First-principles data

With HSE06, we obtain for tetragonal MgCoNi2B [P4/mmm] a computed VBM–CBM gap of 0.0 eV.

Calculations on orthorhombic FePd6Ni2 [Fmmm] ((001) plane strained biaxially by +1.2%) with r2SCAN yield a total magnetic moment per atom of 0.8 μB per atom.

Calculations on tetragonal V5Ru3 [P4/mmm] with TPSS yield a DOS within ~0.2 eV of EF of 1.091 states/eV per atom.

Calculations on tetragonal Sc5PdIn4 [P4/mmm] with PBEsol yield a heat of formation of -0.6 eV per atom.

With HSE06, we obtain for PbMg2Cl6 [P-31m] a strong-absorption edge at α = 10 × 10⁴ cm⁻¹ of 5.353 eV, a reflectivity R(λ = 589 nm) of 8.815 %, a n(589 nm) of 1.845, an Im(ñ) at 589 nm of 0.000, a n(193 nm) of 2.336 and an Im(ñ) at 193 nm of 0.644.

Calculations on CoAl2Sn2 [C2/m] with MACE-MPA-0 (machine-learned potential) (remark: without LO-TO splitting) yield a highest optical phonon frequency at Γ of 278 cm^-1.

With r²SCAN0, we obtain for triclinic C12H12N2Te2 [P-1] (2 GPa) a computed smallest direct gap of 2.801 eV.

With HSEsol, we obtain for tetragonal Rh4CuAl5 [P4/mmm] ((001) biaxial strain, ε∥ = +2.4%, ε⊥ = 0) a computed VBM–CBM gap of 0.0 eV.

With HSE06, we obtain for Mn3FePt2Ni6 [Pmm2] a total magnetic moment per atom of 1.7 μB per atom.

Calculations on TaRuCo2 [P4/mmm] (+2.4% uniaxial strain along [100], other dimensions held) with LDA yield a DOS within ~0.2 eV of EF of 1.034 states/eV per atom, a Fermi-surface average of vF of 3.223 10⁵ m/s, a strain-induced change in total energy of 8.905 meV atom⁻¹ and a σ (uniaxial, tension positive) of 9.612 GPa.

Calculations on RbLa2TlSe4 [P-6m2] with PET-OMAD-S (machine-learned potential) (remark: without LO-TO splitting) yield a highest optical phonon frequency at Γ of 166 cm^-1.

With PBEsol+DMFT, we obtain for orthorhombic Mg3MnO4 [Pmmm] ((010) plane strained biaxially by +0.8%) a long-time d-shell moment in the paramagnet (maximum over sites) of 4.830 μB and an instantaneous d-shell moment (maximum over sites) of 4.846 μB.

With SG4, we obtain for orthorhombic AgCuCoSn [Pmmm] (remark: without LO-TO splitting) a highest optical phonon frequency at Γ of 221 cm^-1.

With HSE06, we obtain for monoclinic SiO2 [Cc] ((001) plane strained biaxially by -0.75%) a computed smallest direct gap of 7.463 eV. Measurements on unstrained SiO2 (P42/mnm) find an optical gap of 8.75 eV (single crystal, 290 K, optical absorption threshold).

Calculations on C2As2F12N2Te4 [P21/c] (at 1 GPa) with HISS (remark: doubtful) yield an electron effective mass m* of 2.39 m_e.

Calculations on AgCuCdSiS4 [I-4] with BLYP yield a cell volume per atom of 23 Å³/atom.